Calculated properties

DFT-PBEsol predicts that MoWO6 in P4mm has a mean atomic volume of 14 Å^3/atom. DFT-PBEsol predicts that mercury on the indium site (Hg_In) (4-fold site) in In7Pt3 in Im-3m (7.14% Hg-doped) has an electronic DOS in a window of about ±0.4 eV centered on the Fermi energy of 0.306 states/eV per atom. DFT-PBEsol gives the (11-20) surface of WC-type MoN in P-6m2 (8.5 Å film) an electronic DOS in a window of about ±0.2 eV centered on the Fermi energy of 0.624 states/eV per atom. PBE+D3(BJ) gives ordered Hf0.75Zr0.25S2 in C2/m an average interlayer spacing of 5.747 Å. DFT-PBEsol gives a film with its surfaces parallel to the (110) planes of ordered Ga0.5Al0.5N (film thickness ~8 Å, {100}-oriented with respect to the parent cubic axes, Y in place of the outermost Al) (remark: doubtful) an electronic DOS in a window of about ±0.2 eV centered on the Fermi energy of 0.066 states/eV per atom. r2SCAN+D3(BJ)-ATM predicts that the (10-10) surface of K2TiF6 in P-3m1 (4.9 Å film) has a calculated lowest direct bandgap of 5.434 eV. DFT (LDA) gives the (11-20) surface of RhGe in P63mc (5.6 Å film) a vacuum work function of 4.7 eV. DFT-PBEsol gives BeCoFeSi(110) surface in F-43m (3.8 Å thick) (remark: doubtful) an electronic DOS in a window of about ±0.2 eV centered on the Fermi energy of 1.518 states/eV per atom. DFT (LDA) predicts that MoSi6W2 in Fmmm has a calculated energy gap of 0.0 eV. DFT (LDA) gives NiAl2 in I4/mmm an electronic DOS in a window of about ±0.4 eV centered on the Fermi energy of 0.274 states/eV per atom. rev-vdW-DF2 predicts that D019 Ir3W(0001) surface (6.6 Å thick) (remark: doubtful: it includes the strain energy of another functional's geometry) has a γ_surf of 3.1 J/m2. DFT-PBE gives the (001) surface of Ru in Fm-3m (21.0 Å film) an electronic DOS in a window of about ±0.2 eV centered on the Fermi energy of 1.299 states/eV per atom. DFT-PBE gives the (10-10) surface of In6AsP2Sb3 in P31m (6.7 Å film) a calculated energy gap of 0.8 eV. DFT-HSE06 gives the (111) surface of vacancy-ordered double perovskite Cs2TeCl6 in Fm-3m (18.7 Å film) a calculated lowest direct bandgap of 3.702 eV. AM05 gives rock-salt zirconium mononitride(110) surface (11.3 Å thick) a calculated energy gap of 0.0 eV. In experiments on bulk ZrN (Fm-3m), the band gap is 0 eV (a metal, no gap). MACE-MPA-0 (machine-learned potential) gives ordered Mg0.5Cd0.25Zn0.25O in P4mm a mean atomic volume of 11 Å^3/atom. DFT-r2SCAN gives Al4RhRu3 in Im-3m an electronic DOS in a window of about ±0.4 eV centered on the Fermi energy of 0.626 states/eV per atom, a polycrystalline shear modulus in the Voigt-Reuss-Hill approximation of 117.3 GPa, a Young's modulus E in the Hill approximation of 298.8 GPa, an energy of mixing ΔE_mix (reference states: RhAl and RuAl, both in space group Pm-3m) of -19.89 meV atom⁻¹, a polycrystalline Poisson's ratio ν (Hill average) of 0.273 and a longitudinal wave speed cL in a polycrystal of 6.829 km s⁻¹. DFT-PBEsol predicts that ordered Cd0.5Zn0.5Te(11-20) surface in P3m1 (4.4 Å thick) has a γ_surf of 0.2 J/m2. DFT-PBE gives a neutral carbon vacancy (V_C) (next to 3 Nb and 3 Ta) in C3Nb2Ta in P-3m1 (24-atom supercell) an electronic DOS in a window of about ±0.4 eV centered on the Fermi energy of 0.382 states/eV per atom. MACE-MPA-0 (machine-learned potential) predicts that silicon dioxide (SiO2) in P6_322 has a mean atomic volume of 16 Å^3/atom. Measurements on SiO2 (P3221) find a volume of 12.58 Å³/atom (298 K, diffraction). DFT-PBE predicts that the (100) surface of MnP-type WP in Pnma (14.2 Å film) has a vacuum work function of 4.9 eV. MS2 gives a (110)-oriented surface of tin(IV) sulfide (SnS2) in I-42d (9.7 Å thick) (remark: doubtful: it includes the strain energy of another functional's geometry) a γ_surf of 0.6 J/m2. DFT-PBE predicts that Sc substituting for Ti in Ti2CGe MAX phase in P63/mmc (1 in 16) (remark: doubtful) has a substitution energy E_sub of 0.3 eV. DFT-PBEsol gives the (11-20) surface of CaHgF2I2 in R-3m (7.8 Å film) a mean nearest-neighbour distance of 2.402 Å, a slab thickness between the outermost nuclei of 7.636 Å and a minimum atomic pair distance r_min of 2.140 Å.